Simulation summary

| Crystal | Space group | Case | Method | Volume [Å3/atom] | lab value |
|---|---|---|---|---|---|
| Ti | P6/mmm | - | GFN1-xTB (tight binding) | 18.2 | Ti (P63/mmc): volume 17.66 Å³/atom (diffraction) |
| ordered Zr₀.₂₅Ti₀.₇₅O₂ | P2/m | - | SevenNet-l3i5+D3(BJ) (machine-learned potential) | 11.2 | - |
| TaTi₂PdSi₄ | Pmmm | - | PET-OMat-S (machine-learned potential) | 15.0 | - |
| Pt2BC2 | I4/mmm | - | SevenNet-l3i5 (machine-learned potential) | 10.9 | - |
| VSnPtSe₆ | P3m1 | (0001) biaxial strain, ε = +2% | rev-vdW-DF2 | 22.8 | - |
| ZrTaSiGe | Pmm2 | P = 16 GPa | MS2 | 15.6 | - |
| Ba2FeO3 | C2/c | - | PBE+U | 18.0 | - |
| Ce₂NAs | P3m1 | - | PBEsol | 25.0 | - |
| MgZn2O3 | C222 | - | SevenNet-0 (machine-learned potential) | 12.4 | - |
| BCT-ZnO | - | P = 6 GPa | LDA | 11.4 | ZnO (P63mc) at ambient pressure: volume 11.80 Å³/atom (diffraction) |
| V₂NbN₃ | P6̄ | (0001) biaxial strain, ε = +2.25% | LDA | 10.0 | - |
| spinel CdAl2O4 | Fd-3m | +1.6% uniaxial strain along [001] | MACE-MPA-0 (machine-learned potential) | 10.8 | - |
| rock-salt MgO | - | (001) biaxial strain, ε = +1% | r²SCAN | 9.4 | unstrained MgO (Fm-3m): volume 9.34 Å³/atom (296 K, diffraction) |
| Fe₄PtNi₃ | C2/m | (001) biaxial strain, ε = +2% | EAM (force field) | 11.8 | - |
| wurtzite ZnS | P63mc | - | PBE+D3(BJ) | 19.6 | volume 19.81 Å³/atom (diffraction) |
| LuNbO₄ | P2/c | - | PBEsol | 11.7 | - |
| SrPbTiSnO6 | R3m | -0.75% uniaxial strain along [0001] | PBE | 13.2 | - |
| Mg₄SSeTe₂ | Amm2 | - | PBEsol | 28.5 | - |
| InGaO₃ | R3̄ | P = 16 GPa | PBEsol | 10.4 | InGaO3 (P63/mmc) at ambient pressure: volume 11.42 Å³/atom (diffraction) |
| LaYBr3Cl3 | P-6 | - | PET-MAD-S 1.6 (machine-learned potential) | 27.4 | - |
| ordered TiGe₀.₅Si₁.₅ | C222 | - | PET-OMat-S (machine-learned potential) | 14.6 | - |
| M'-type YTaO₄ | - | -2% [010] uniaxial strain | PBE | 12.5 | unstrained YTaO4 (P2/c): volume 12.22 Å³/atom (diffraction) |
| ordered Ti₀.₅Zr₀.₅O₂ | R3̄m | - | rigid-ion Morse (force field) | 10.5 | - |
| 2H-WSe2 | P63/mmc | - | r2SCAN+rVV10 | 20.7 | volume 20.26 Å³/atom (diffraction) |
| hcp Cu | - | (0001) biaxial strain, ε = +0.8% | r2SCAN+rVV10 | 11.5 | unstrained Cu (Fm-3m): volume 11.81 Å³/atom (diffraction) |
| zinc-blende FeN | F4̄3m | - | PET-OMat-S (machine-learned potential) | 9.4 | volume 9.99 Å³/atom (diffraction) |
| Co₄MgGe | P6̄m2 | - | MACE-MPA-0 (machine-learned potential) | 12.1 | - |
| CoCl2 | P-3m1 | - | rVV10 | 20.7 | CoCl2 (R-3m): volume 21.09 Å³/atom (diffraction) |
| cubic GeSe | - | - | PBE | 22.6 | GeSe (Pnma): volume 22.57 Å³/atom (diffraction) |
| Co₅Pd | P3̄m1 | - | EAM (force field) | 11.9 | - |
| TeMoO₆ | P4/mmm | P = 3 GPa | PBEsol | 13.5 | - |
| Ag2LiScCl6 | Fm-3m | at 6 GPa | PBEsol | 19.6 | - |